r²SCAN run on K₃Na₂O₆Pu (space group C2/m, no. 12) finished: energy of formation = -2.13 eV/atom
r2SCAN+rVV10 run on CsKI2 (space group R-3m) finished: energy of formation = -1.72 eV/atom
r²SCAN run on Sr2(CN2)BrCl (space group Cm) finished: energy of formation = -1.72 eV/atom
r²SCAN run on Sc4Cu2GaAl (space group R-3m) finished: energy of formation = -0.43 eV/atom
r2SCAN+rVV10 run on B1 strontium monosulfide finished: energy of formation = -2.49 eV/atom; vs measured: formation enthalpy = -473 kJ/mol, or -2.45 eV/atom (298 K, thermochemical tables)
r2SCAN+U run on Cd₂Fe₂O₇ (space group Fd-3m, no. 227) finished: energy of formation = -1.13 eV/atom
r²SCAN run on Pt₉Ti₂Zn (space group P4/mmm, no. 123) finished: energy of formation = -0.79 eV/atom
r²SCAN run on CsCl-type GdZn finished: energy of formation = -0.35 eV/atom